Computed values

Calculations on KLi2SbS4 in I-42m with HSE06 hybrid DFT yield an incompressibility of 26 GPa.
With SevenNet-l3i5 (machine-learned potential), we obtain for zirconium germanate (ZrGeO4) in Cmmm an incompressibility of 204 GPa. Experimentally, ZrGeO4 (I41/a) has a bulk modulus of 238 GPa (high-pressure angle-dispersive powder X-ray diffraction).
With PET-OMat-S (machine-learned potential), we obtain for Cu6Zn2N in Fm-3m an incompressibility of 126 GPa.
With rVV10, we obtain for ZnGa2SnO6 in P-3m1 an incompressibility of 88 GPa.